compound, space group, system, theory, remark, result, experiment
TiPt2Se6 (titanium platinum selenide), No. 164, biaxially strained by +1.2% in the (0001) plane, PBE+D3(BJ), -, strain perpendicular to the (0001) plane -1.248 %, -
MnFeCo3Pd3, P4mm, -, GGA-PBE, -, DOS within ~0.2 eV of E_F 0.941 states/eV per atom; spin polarisation in the vicinity of the Fermi level -65.32 %; maximum local spin moment 3.704 μ_B, -
TaNbP2 (tantalum niobium phosphide), No. 1, Cm-ordered, GGA-PBE, doubtful: it includes the strain energy of another functional's geometry, energy relative to the ordered Pc structure -0.105 meV per atom, -
WMoSe4, Pmmn, -1.5% uniaxial strain along [001], PBE+D3(BJ), -, unit-cell parameter a 3.289 Å; b lattice parameter 12.79 Å; lattice constant c 5.595 Å; density ρ 8.408 g/cm³; average nearest-neighbor distance 2.519 Å; distance from tungsten to the closest atom in its first coordination shell 2.518 Å, -
Cd3Be3SSe5, No. 156, -, PET-OMAD-S (machine-learned potential), -, Hill shear modulus 23.73 GPa; polycrystalline Young's modulus (Hill) 63.01 GPa; elastic modulus C11 85.90 GPa; elastic modulus C12 42.05 GPa; elastic modulus C13 40.00 GPa; elastic modulus C33 144.5 GPa, -
NbP, P-6m2, -, GGA-PBEsol, -, ΔH_f -1.10 eV/atom, -
Sr-In-Ga compound SrInGa, No. 62, -, MACE-MPA-0 (machine-learned potential), -, ΔH_f -0.47 eV/atom, -
CdZnGeO4, No. 74, -, GGA-PBE, -, electron effective mass m* 0.21 m_0, -
CdSnO2 (cadmium tin oxide), No. 99, -, GGA-PBE, doubtful: it includes the strain energy of another functional's geometry, ΔH_f -0.97 eV/atom, -
27R-silicon carbide, No. 160, "ε_[1-100] = -1.5%, uniaxial", PET-OMAD-S (machine-learned potential), -, atomic volume 10.2 Å3/atom, "unstrained SiC (27-layer polytype, R3m): volume 10.34 Å³/atom (diffraction)"
MgGaAlSe4 (magnesium gallium aluminum selenide), No. 82, -, r²SCAN, without LO-TO splitting, maximum zone-center phonon frequency (no LO-TO splitting) 364 cm⁻¹, -
Zn-Ga-Al compound Zn4Ga7Al, No. 38, -, DFT-LDA, doubtful: it includes the strain energy of another functional's geometry, ΔH_f 0.02 eV/atom, -
WMoS4 (tungsten molybdenum sulfide), No. 187, -, GW (G₀W₀@PBE), -, calculated electronic band gap 1.20 eV, "WMoS4 (alloy, P63/mmc): band gap 1.4 eV (photoluminescence at ambient conditions)"
HfZrTiO6 (hafnium zirconium titanium oxide), No. 156, -, CHGNet 0.3.0 (machine-learned potential), -, atomic volume 10.6 Å3/atom, -
Hf3VAlSi3, Pm, "+3.6% uniaxial strain along [010], other dimensions held", GGA-PBEsol, -, calculated electronic band gap 0.00 eV, -
LuTaS4 (lutetium tantalum sulfide), No. 115, -, GGA-PBE, -, ΔH_f -1.15 eV/atom, -
titanium orthosilicate, No. 65, "-2.25% (010) biaxial strain, out-of-plane dimension fixed", GGA-PBE, -, lowest ω_opt(Γ) (< 0 if imaginary) 118.7 cm⁻¹, -
Ga2PAs, No. 156, -, GGA-PBE, without LO-TO splitting, maximum zone-center phonon frequency (no LO-TO splitting) 336 cm⁻¹, -
SnGeSi6, No. 111, -, GGA-PBEsol, -, ΔH_f 0.10 eV/atom, -
BaSrF4 (barium strontium fluoride), No. 166, -, optB88-vdW, -, Hill shear modulus 30.33 GPa; polycrystalline Young's modulus (Hill) 80.38 GPa; elastic modulus C11 115.6 GPa; elastic modulus C12 58.54 GPa; elastic modulus C13 55.98 GPa, -
molybdenum disulfide, -, "two-dimensional (2D) nanosheet, -0.5% uniaxial strain along the shortest lattice vector", GGA-PBE, -, average nearest-neighbor distance 2.409 Å; vertical height h between the lowest and highest atoms 3.129 Å; distance from sulfur to the closest atom in its first coordination shell 2.409 Å; longest S–neighbour distance in the first coordination sphere 2.414 Å; transverse in-plane strain ε_trans 0.123 %, -
ScGaN2 (scandium gallium nitride), No. 123, -, PET-MAD-S 1.6 (machine-learned potential), without LO-TO splitting, maximum zone-center phonon frequency (no LO-TO splitting) 575 cm⁻¹, -
InGaN2 (indium gallium nitride), No. 156, biaxially strained by +1% in the (10-10) plane, GGA-PBE, doubtful: the gap is so narrow that the bands may be crossed or inverted, calculated electronic band gap 0.09 eV, "In0.5Ga0.5N (alloy, wurtzite, P63mc): band gap 1.75 eV (film, 295 K, optical absorption)"
Mn-Fe compound MnFe4, No. 139, biaxially strained by +2% in the (001) plane, GGA-PBE, doubtful, strain perpendicular to the (001) plane -1.444 %, -
SrCaZr2O6 (strontium calcium zirconium oxide), No. 123, -, HSE06@PBE, -, calculated E_g (direct) 5.365 eV, -
Gd-Pt-Ga compound Gd6Pt2Ga, No. 71, -, PBE+U, -, ΔH_f -0.66 eV/atom, -
Ti-Zn compound Ti3Zn5, No. 123, -, GGA-PBEsol, -, atomic volume 14.5 Å3/atom, -
Ti6SiSb, No. 187, pressurized to 7.5 GPa, r²SCAN, -, unit-cell parameter a 5.658 Å; lattice constant c 4.558 Å; density ρ 5.744 g/cm³; average nearest-neighbor distance 2.787 Å; mean distance d_avg of the 12 nearest atoms from the Si site 2.806 Å, -
Ru2Si (ruthenium silicide), No. 62, biaxially strained by +2% in the (100) plane, r²SCAN, -, DOS within ~0.4 eV of E_F 0.771 states/eV per atom; E(ε) − E(0) 15.52 meV per atom; direction-averaged in-plane stress σ_ip (positive for tension) 9.268 GPa, -
ReO3-type aluminum fluoride, -, biaxially strained by +2% in the (001) plane, DFT-LDA, -, atomic volume 11.8 Å3/atom, unstrained AlF3 (R-3c): volume 10.92 Å³/atom (diffraction)
Cd2Zn3SeTe4, No. 160, "ε_[1-100] = -2.4%, uniaxial", DFT-LDA, -, hole effective mass (harmonic mean over directions) 0.196 m_0, -
CsInVF5, Imma, -, PBE+U, -, net spin moment 0.00 μB/atom, -